Calculated properties

Within PBE, Mn2SeTe [R3m] (lattice fixed to that of Zn2SeTe) is found to have a density of states within about 0.2 eV of the Fermi level of 0.609 states/eV per atom, a mean Fermi velocity of 2.119 10⁵ m/s, a spin polarisation near the Fermi level of -44.70 % and a largest spin moment on one atom of 4.269 μB. Within PBE, rock-salt TiN [Fm-3m] is found to have a density of states within about 0.2 eV of the Fermi level of 0.405 states/eV per atom and a mean Fermi velocity of 7.286 10⁵ m/s. Co [Fm-3m] was studied in PBE, where its density of states within about 0.2 eV of the Fermi level equals 1.135 states/eV per atom, its mean Fermi velocity equals 3.786 10⁵ m/s, its spin polarisation near the Fermi level equals -74.36 %, its largest spin moment on one atom equals 1.677 μB, its shear modulus (Hill average) equals 99.94 GPa and its Young's modulus (Hill average) equals 260.9 GPa. As measured, Co (Fm-3m) has a Young's modulus of 199.7 GPa (β (fcc), 298 K). As measured, Co (cubic close-packed (fcc), nanocrystalline, Fm-3m) has an ordered moment of 1.8 μB (film, 21.6 nm, for Co, 300 K, SQUID magnetometry). As measured, Co (hcp, P63/mmc) has a shear modulus of 76.4 GPa. FePtB [Fmmm] was studied in r2SCAN, where its density of states within about 0.2 eV of the Fermi level equals 0.374 states/eV per atom, its spin polarisation near the Fermi level equals -43.92 % and its largest spin moment on one atom equals 2.782 μB. Within PW91, L10 NiFe [P4/mmm] (biaxially strained by -0.5% in the (001) plane) is found to have a density of states within about 0.2 eV of the Fermi level of 0.631 states/eV per atom, a mean Fermi velocity of 4.536 10⁵ m/s, a spin polarisation near the Fermi level of -40.40 % and a largest spin moment on one atom of 2.658 μB. In the lab, unstrained Fe0.5Ni0.5 (alloy, Fm-3m) shows an ordered moment of 2.6 μB (for Fe, neutron diffraction and magnetometry). GeSi3C [Cm] (under biaxial strain of +3% in the (001) plane, other dimensions fixed) was studied in GFN1-xTB (tight binding), where its density of states within about 0.2 eV of the Fermi level equals 0.045 states/eV per atom. Within PBEsol, Ni4As3Bi [Pmm2] (uniaxially strained by -1.5% along [100], zero transverse strain) is found to have a density of states within about 0.2 eV of the Fermi level of 0.616 states/eV per atom. Within PBEsol, NbMoPt2 [Pm] (+2% biaxial strain in the (001) plane) is found to have a density of states within about 0.2 eV of the Fermi level of 0.885 states/eV per atom, an energy relative to the unstrained cell of 15.08 meV/atom and a mean in-plane stress, positive in tension of 7.817 GPa. Hf2Ge [I4/mcm] was studied in r2SCAN, where its density of states within about 0.2 eV of the Fermi level equals 0.322 states/eV per atom. Cr2VWMn4 [R-3m] (under biaxial strain of +2.25% in the (0001) plane, other dimensions fixed) was studied in PBEsol, where its density of states within about 0.2 eV of the Fermi level equals 1.407 states/eV per atom, its energy relative to the unstrained cell equals 21.28 meV/atom and its mean in-plane stress, positive in tension equals 12.83 GPa. TiTaMo4 [P2/m] (under biaxial strain of +1.5% in the (001) plane, other dimensions fixed) was studied in revPBE, where its density of states within about 0.2 eV of the Fermi level equals 0.826 states/eV per atom. Within PW91, TaNbMo3 [Cm] is found to have a density of states within about 0.2 eV of the Fermi level of 0.542 states/eV per atom. Within r2SCAN+rVV10, CrMoB8 [C2/m] (under biaxial strain of +3% in the (010) plane, other dimensions fixed) is found to have a density of states within about 0.2 eV of the Fermi level of 0.083 states/eV per atom. Within PBE, Fe2CoNi5 [Pmmm] is found to have a density of states within about 0.2 eV of the Fermi level of 0.644 states/eV per atom, a spin polarisation near the Fermi level of -54.21 % and a largest spin moment on one atom of 2.780 μB. Within PBEsol, Pt2Ni3Ge2Si3 [P3m1] (P = 3 GPa) is found to have a density of states within about 0.2 eV of the Fermi level of 0.447 states/eV per atom. Within rSCAN, CsLaNi4As4 [C2/m] is found to have a density of states within about 0.2 eV of the Fermi level of 0.658 states/eV per atom. SnBeSe2 [R-3m] was studied in r2SCAN, where its density of states within about 0.2 eV of the Fermi level equals 0.128 states/eV per atom. Within PBE, TiSi [Cmmm] (+2.25% biaxial strain in the (001) plane, other dimensions held) is found to have a density of states within about 0.2 eV of the Fermi level of 0.595 states/eV per atom, an energy relative to the unstrained cell of 12.48 meV/atom and a mean in-plane stress, positive in tension of 5.800 GPa. Within r2SCAN, Nb3Mo3C4 [P4mm] (under biaxial strain of +1.6% in the (001) plane, other dimensions fixed) is found to have a density of states within about 0.2 eV of the Fermi level of 0.464 states/eV per atom, an energy relative to the unstrained cell of 12.27 meV/atom and a mean in-plane stress, positive in tension of 9.777 GPa. Within LAK, InVO2S2 [Cmmm] (on the lattice of InTaO2S2) is found to have a density of states within about 0.2 eV of the Fermi level of 0.363 states/eV per atom. Within PBEsol, HfZrN2 [P4/mmm] (lattice fixed to that of HfTiN2) is found to have a density of states within about 0.2 eV of the Fermi level of 0.282 states/eV per atom and a mean Fermi velocity of 10.80 10⁵ m/s. Within LDA (VWN), a 2D form of FeBr2 (biaxially strained in plane by +3%) is found to have a density of states within about 0.2 eV of the Fermi level of 1.128 states/eV per atom, a spin polarisation near the Fermi level of -100 % and a largest spin moment on one atom of 3.445 μB. Within PBE, Pt2Ru2GeSi3 [Pm] (under biaxial strain of +3% in the (001) plane, other dimensions fixed) (remark: doubtful) is found to have a density of states within about 0.2 eV of the Fermi level of 0.175 states/eV per atom. MnFeNi6 [Fm-3m] was studied in LDA, where its density of states within about 0.2 eV of the Fermi level equals 0.868 states/eV per atom, its spin polarisation near the Fermi level equals -23.00 % and its largest spin moment on one atom equals 3.078 μB.